Calculated properties

Crystal	Space group	Case	Method	Remark	Result	expt.
La2ScAlO6	R-3	-	LDA	-	average high-frequency dielectric constant 4.983; mean long-wavelength refractive index 2.232; optical anisotropy Δn (ne − no) -0.069	-
GeMgN2	R-3m, No. 166	+1% biaxial strain in the (0001) plane	GGA-PBE	-	average high-frequency dielectric constant 6.265; mean long-wavelength refractive index 2.503; optical anisotropy Δn (ne − no) -0.221	-
ZnTe (zinc telluride)	F-43m, No. 216	at 4 GPa	GGA-PBE	-	average high-frequency dielectric constant 8.803	ZnTe (sphalerite, F-43m) at ambient pressure: electronic permittivity 7.28
AgCl	F-43m	-	GGA-PBEsol	doubtful	average high-frequency dielectric constant 4.211; mean long-wavelength refractive index 2.052	AgCl (Fm-3m): electronic permittivity 4, refractive index 2.0622 (at 589.3 nm)
hawleyite (CdS)	-	-	GGA-PBE	doubtful	average high-frequency dielectric constant 6.254; mean long-wavelength refractive index 2.501	electronic permittivity 5.27 (zincblende), refractive index 2.5 (hawleyite, at 589 nm)
LuInN2 (lutetium indium nitride)	P3m1, No. 156	-	LDA	doubtful	average high-frequency dielectric constant 6.987; mean long-wavelength refractive index 2.643	-
ordered ZnS0.5Te0.5	P-4m2, No. 115	-2% biaxial strain in the (001) plane	GGA-PBE	doubtful	average high-frequency dielectric constant 7.726	-
ScInN2	P3m1	-	GGA-PBEsol	-	average high-frequency dielectric constant 7.038	-
Ba2ClP	R-3m, No. 166	+1.6% uniaxial strain along [11-20], other dimensions held	GGA-PBEsol	doubtful	average high-frequency dielectric constant 5.813; mean long-wavelength refractive index 2.411	-
γ-H2Mg	Pbcn, No. 60	started as Pca21	LDA	-	average high-frequency dielectric constant 4.314; mean long-wavelength refractive index 2.077	H2Mg (P42/mnm): refractive index 1.95 (at 589 nm, middle principal value)
t-Se	-	+0.8% biaxial strain in the (0001) plane	PBE+D3(BJ)	doubtful	average high-frequency dielectric constant 20.18; mean long-wavelength refractive index 4.493	unstrained Se (gray (trigonal), P3121): electronic permittivity 7 (in the basal plane, high frequency); unstrained Se (hexagonal, P3121): refractive index 2.5 (in the basal plane, absorption-edge study)
Sc2AlN3 (scandium aluminum nitride)	P-3m1, No. 164	-	GGA-PBE	-	average high-frequency dielectric constant 9.291; mean long-wavelength refractive index 3.048	-